Calculated properties

With LDA, we obtain for a sheet of GeYSbTe4 a computed largest energy gap near the Fermi level of 0.689 eV and a computed energy separation between the highest filled and lowest empty states of 0.689 eV.
Calculations on the (001) face of rocksalt PbS (film 14.8 angstroms in thickness) with PW91 yield an ionization energy of 4.23 eV. In the lab, PbS (Fm-3m) shows an ionisation energy of 5 eV (photoemission threshold).
Calculations on the (111) surface of Cs2SnI6 [Fm-3m] (13.9 Å film) with PBEsol yield a computed minimum direct band gap of 0.440 eV.
Calculations on indium-site tin (SnIn) in scandium indium nitride (Sc5In2N7) [Immm] (1 in every 4 substituted) with PBEsol yield a computed largest energy gap near the Fermi level of 0.934 eV and a computed energy separation between the highest filled and lowest empty states of 0.000 eV.
Calculations on the (11-20) face of NaBiSSe [R3m] (film 8.2 angstroms in thickness) with HSE06@PBE yield an EA of 2.91 eV.
With optB88-vdW, we obtain for the (11-20) face of ferroelectric LiNbO3 (film 5.1 angstroms in thickness) an EA of 2.98 eV. In the lab, LiNbO3 (R3c) shows an electron affinity of 1.5 eV.
Calculations on the (001) face of alpha-cristobalite SiO2 [P4_12_12] (film 7.0 angstroms in thickness) with BKS (force field) yield a surface energy of 3.12 J m⁻². Experiment gives SiO2 (amorphous) a mean surface energy of 0.259 J/m² (296 K, surface in air, HF solution calorimetry).
With PBEsol, we obtain for the (11-20) face of ordered PbS0.5Te0.5 [P3m1] (film 4.3 angstroms in thickness) an EA of 3.69 eV.
With PBE, we obtain for In2Ga3AlN6 [Cm] a lattice parameter a of 12.28 Å, a cell length b of 3.305 Å and a cell length c of 7.861 Å.
Calculations on the (110) face of zincblende BAs (film 20.4 angstroms in thickness) with PBE yield a computed band gap of 0.31 eV. Experiment gives BAs (cubic, F-43m) a band gap of 2.1 eV (single crystal, (110) face, approximate, interior of cleaved surface, p-type, possible tip-induced band bending, scanning tunnelling spectroscopy).
Calculations on a sheet of SnCdSSe [R3m] (2L) with rev-vdW-DF2 (remark: doubtful) yield an EA of 4.64 eV.
Calculations on lutetium magnesium mercury sulfide (Lu4MgHgS8) [F-43m] with SevenNet-l3i5 (machine-learned potential) yield a ΔH_f of -1.71 eV/atom.
With PBE, we obtain for a (11-20) film of Li (≈8-Å-thick layer) a computed band gap of 0.00 eV.
Calculations on HfZrGe2O8 [I-4m2] with LDA yield an elastic tensor component C13 of 151.0 GPa, an elastic tensor component C33 of 476.0 GPa and an elastic tensor component C44 of 91.92 GPa.
Calculations on orthorhombic CaCl2 [Pnnm] with PBEsol yield a mean atomic volume of 27.2 Å^3/atom. In experiments on CaCl2 (Pnnm), the volume is 28.09 Å³/atom (diffraction).
With r2SCAN+rVV10, we obtain for the (11-20) surface of Ca2N [R-3m] (3.6 Å film) (remark: doubtful) an E_vac − E_F of 2.09 eV. As measured, Ca2N (R-3m) has a work function of 3.5 eV (photoemission).
Calculations on selenium-site phosphorus (PSe) (next to 3 Ti) in a sheet of tantalum titanium selenide (TaTi2Se6) (5.56% P doping) with PBEsol yield an E_vac − E_F of 5.11 eV.
Calculations on neutral antisite selenium on the sulfur sublattice (SeS) in a sheet of ordered GaSe0.5S0.5 (48 atoms per supercell, pure elements as reference) with PBE yield a defect formation enthalpy ΔH_f of 0.10 eV.
With PBE, we obtain for strontium zirconium titanium oxide (Sr2ZrTiO6) [I4/m] (remark: doubtful: it includes the strain energy of another functional's geometry) a ΔH_f of -3.19 eV/atom.
With LDA, we obtain for the (11-20) surface of ZnSiN2 [R3m] (9.1 Å film) a mean nearest-neighbour distance of 1.749 Å, a film thickness measured between the outermost atomic centers of 8.325 Å and a minimum atomic pair distance r_min of 1.631 Å.
Calculations on a neutral Al vacancy (6-fold site) in Al2O3 [R3m] (35-atom cell, Al-rich) with PBE yield a defect formation enthalpy ΔH_f of 10.91 eV.
Calculations on a neutral oxygen vacancy (VO) (site 4 of 4) in CsInMoWO8 [P3m1] (36 atoms per supercell, pure elements as reference) with r2SCAN+rVV10 (remark: doubtful: it includes the strain energy of another functional's geometry) yield a defect formation enthalpy ΔH_f of 4.64 eV.
With SCAN, we obtain for a sheet of ordered Sn0.5Ge0.5S2 a direction-averaged hole mass m_h (harmonic mean) of 0.457 m₀.
With r2SCAN+D3(BJ), we obtain for a sheet of molybdenum selenide (MoSe2) [P2_1/m] (4L) a mean nearest-neighbour distance of 2.535 Å, an out-of-plane distance between the outermost atoms of 23.13 Å and an average interlayer distance d of 6.473 Å.
Calculations on a sheet of ordered PtS0.25Se1.75 [Pm] (2L) with r2SCAN+D3(BJ) (remark: doubtful) yield an ionization energy of 5.47 eV.
With r²SCAN, we obtain for a neutral gallium vacancy (VGa) (site 1 of 3) in ordered Ga0.5Al0.5N [Cm] (cell size N_atoms = 24) a net spin magnetisation per cell of 3 μ_B and a maximum local spin moment of 0.549 μ_B.
With PBEsol, we obtain for intermetallic Lu3Pt2NiBi3 [Imm2] a bulk modulus K of 101 GPa.
With LDA, we obtain for vanadium nitride (VN) [P6_3/mmc] an average DOS within approximately ±0.2 eV of the Fermi level of 0.504 states/eV per atom and an average Fermi velocity of 2.692 10⁵ m/s.
Calculations on the (100) face of ordered In2S2.5Se0.5 [C2] (film 9.7 angstroms in thickness) with vdW-DF-cx yield a computed minimum direct band gap of 0.881 eV.
Calculations on the (11-20) face of CuPt-type In0.5Al0.5P (film 8.0 angstroms in thickness) with PW91 yield an ionization energy of 5.48 eV.
With r²SCAN, we obtain for a neutral tungsten vacancy (VW) in cubic WO3 (cell size N_atoms = 32) a net spin magnetisation per cell of 6 μ_B and a maximum local spin moment of 0.792 μ_B.
With PBEsol, we obtain for the (10-10) face of scandium silver germanide (ScAgGe) [P-62m] (film 9.8 angstroms in thickness) an E_vac − E_F of 4.39 eV.